Calculated properties

IrNbSi (space group Pnma, no. 62)
functional: r2SCAN
formation energy from the elements: -0.9 eV/atom

Heusler MnCo2Si (space group Fm-3m)
functional: MACE-MPA-0 (machine-learned potential)
formation energy from the elements: -0.5 eV/atom
expt.: formation enthalpy -169 kJ/mol (at 298 K, by direct synthesis calorimetry)